{"compound": "RbLi2BiCl6", "space_group": "R-3", "method": "r²SCAN", "static relative permittivity": 9.4}
{"compound": "Mo3Rh2Co", "space_group": "P-6m2", "system": "at 8 GPa", "method": "r²SCAN", "atomic volume [Å3/atom]": 13.7}
{"compound": "K2BaO2", "space_group": "P-3m1", "method": "BEEF-vdW", "remark": "doubtful", "directional harmonic mean hole mass ⟨1/m_h*⟩⁻¹ [mₑ]": 5.736}
{"compound": "Ca2PdZn3", "space_group": "R-3m", "method": "r2SCAN+SOC", "ΔH_f [eV per atom]": -0.44}
{"compound": "Sc2SbTe", "space_group": "P-6m2", "method": "PBEsol", "min. optical phonon freq. at Γ (imag. as negative) [1/cm]": 118.8, "phonon-limited basal-plane resistivity at room temperature [μΩ cm]": 24.94, "phonon-induced electrical resistivity in the c direction at room temperature [μΩ cm]": 17.77, "electron-phonon mass enhancement parameter λ": 0.181, "electron mean free path at room temperature [nm]": 9.891}
{"compound": "ZrVS3Se", "space_group": "P3m1", "method": "HSE06", "remark": "doubtful", "calculated band gap E_g [eV]": 0.50}
{"compound": "barium disulfide (BaS2)", "space_group": "I4/mcm", "system": "+1% biaxial strain in the (001) plane", "observed": "unstrained BaS2 (C2/c): volume 29.04 Å³/atom (diffraction)", "method": "r²SCAN", "atomic volume [Å3/atom]": 28.1}
{"compound": "Mg3AsClI2", "space_group": "Pm", "method": "TM", "ΔH_f [eV per atom]": -1.06}
{"compound": "TaVIr2O8", "space_group": "Immm", "system": "+0.5% biaxial strain in the (001) plane", "method": "optB88-vdW", "net spin moment [μ_B/atom]": 0.08}
{"compound": "ScInAuAl", "space_group": "Pmmm", "system": "on the lattice of ScInGaAl", "method": "LDA", "remark": "doubtful", "⟨v_F⟩ [10⁵ m/s]": 6.588}
{"compound": "Ba4PIBr4", "space_group": "Cm", "method": "r²SCAN", "remark": "doubtful", "directional harmonic mean hole mass ⟨1/m_h*⟩⁻¹ [mₑ]": 3.073}
{"compound": "WHfS2Se2", "space_group": "R3m", "method": "r2SCAN+rVV10", "atomic volume [Å3/atom]": 21.2}
{"compound": "KClF2", "space_group": "R-3m", "method": "HSE06", "calculated band gap E_g [eV]": 5.15}
{"compound": "Pt2CuLi", "space_group": "Pmmm", "method": "HISS+SOC", "atomic volume [Å3/atom]": 13.5}
{"compound": "Nb5W", "space_group": "C2/m", "method": "optPBE-vdW", "density of states within about 0.4 eV of the Fermi energy [states/eV per atom]": 1.248}
{"compound": "V4W", "space_group": "R-3m", "system": "at 12 GPa", "method": "r2SCAN+SOC", "atomic volume [Å3/atom]": 13.1}
{"compound": "SrCaMg3Ga", "space_group": "R3m", "method": "SCAN", "density of states within about 0.4 eV of the Fermi energy [states/eV per atom]": 0.618}
{"compound": "InGa3Al4Sb8", "space_group": "R3m", "method": "PET-OMat-S (machine-learned potential)", "remark": "without LO-TO splitting", "ω_max(Γ) [1/cm]": 314}
{"compound": "Ga3Al4P3As4", "space_group": "R3m", "method": "r2SCAN+rVV10", "directional harmonic mean hole mass ⟨1/m_h*⟩⁻¹ [mₑ]": 0.264}
{"compound": "La6GaFeO2", "space_group": "Fm-3m", "method": "r²SCAN", "remark": "not the ground state", "net spin moment [μ_B/atom]": 0.33}
{"compound": "CaCd2O3", "space_group": "P-3m1", "method": "PET-OMAD-S (machine-learned potential)", "Tr(κ_L)/3 at room temperature [W/(m K)]": 5.106, "phonon thermal conductivity κ_ph in the plane normal to c at room temperature [W/(m K)]": 5.572, "c-axis lattice thermal conductivity at room temperature [W/(m K)]": 4.176, "average κ_L at room temperature (isotopically pure) [W/(m K)]": 5.161}
{"compound": "As2S2Se", "space_group": "R-3m", "method": "rev-vdW-DF2", "bulk modulus K [GPa]": 44}
{"compound": "D022 TaNi3", "space_group": "I4/mmm", "method": "HSE06", "density of states within about 0.2 eV of the Fermi energy [states/eV per atom]": 0.260, "⟨v_F⟩ [10⁵ m/s]": 6.354}
{"compound": "cubic BaSnO3", "space_group": "Pm-3m", "observed": "band gap 3.1 eV (perovskite)", "method": "PBEsol", "calculated band gap E_g [eV]": 0.86}